First-principles data

Compound  Symmetry  Case  Theory  Formation enthalpy [eV atom⁻¹]  experiment
tetragonal Hg2Pt3LiH  P4/mmm  -  r2SCAN meta-GGA  -0.20  -
In3PbBi  I4mm  -  r2SCAN meta-GGA  0.16  -
orthorhombic AlCaLi  Imma  -  r2SCAN meta-GGA  -0.19  -
rock-salt zirconium monosulfide  -  nonmagnetic calculation  r2SCAN meta-GGA  -1.57  -
orthorhombic KGe3P3  Pmc2_1  -  r2SCAN+rVV10  -0.24  -
Li2Zn3Ga  P63/mmc  -  r2SCAN meta-GGA  -0.23  -
monoclinic Sb2As2Se5I2  P2  -  r2SCAN+rVV10  -0.21  -
Ti6PdI  Pm-3  -  DFT (PBE)  -0.13  -
monoclinic Nd2Ti2O7 (neodymium dititanate)  P2_1/c  -  r2SCAN meta-GGA  -3.58  -
monoclinic AgY2LiS4  P2/m  -  r2SCAN meta-GGA  -1.83  -
orthorhombic BiSbS2I2  Pmn2_1  -  r2SCAN+rVV10  -0.44  -
orthorhombic LiGeAsTe  Pca2_1  -  r2SCAN meta-GGA  -0.43  -
tetragonal InPd5Br  P4/mmm  -  DFT (PBEsol)  -0.16  -
tetragonal HgRbCl  P4/nmm  -  r2SCAN+rVV10  -1.41  -
monoclinic ThSe2Cl2  C2/m  -  r2SCAN+rVV10  -1.89  -
monoclinic Li4O3  C2/m  -  r2SCAN meta-GGA  -1.70  -
tetragonal Ag2Mg2Sr  I4/mmm  -  r2SCAN meta-GGA  -0.22  -
demicheleite-(Cl) (bismuth sulfide chloride)  -  -  HSE06+D3  -0.76  formation enthalpy -207.5 kJ/mol (powder, 298 K, decomposition pressure measurements)
BaBeF4  I41/a  -  r2SCAN meta-GGA  -3.90  -
beta-platinum diiodide  -  -  r2SCAN+D4  -0.19  PtI2 (phase not stated): formation enthalpy -17 kJ/mol (298.15 K)
cubic MoNaO3  Pm-3m  -  r2SCAN+rVV10  -2.22  -
TaRhP  Pnma  -  optB86b-vdW  -0.80  -
tetragonal La8O8Te3Se  P4/mmm  -  r2SCAN meta-GGA  -3.32  -
tetragonal Zr5F16  P4/nnc  -  HSE06 hybrid DFT  -3.63  -
KCuSe  P63/mmc  -  r2SCAN meta-GGA  -0.81  -
trigonal GaYTeO6  P312  -  r2SCAN meta-GGA  -2.25  -
monoclinic InLiGe2Se4  C2/m  -  r2SCAN+rVV10  -0.56  -
tetragonal Mo2LaTlO8  P4/nnc  -  r2SCAN meta-GGA  -2.45  -
hexagonal Co3ScB2  P6/mmm  -  r2SCAN meta-GGA  -0.46  -
monoclinic NaYTe2O6  P2_1/c  -  r2SCAN meta-GGA  -1.98  -
tetragonal Al8CuPt3  I4/mmm  -  DFT-LDA  -0.73  -
trigonal Tl3BrCl2  P-3m1  -  r2SCAN meta-GGA  -1.10  -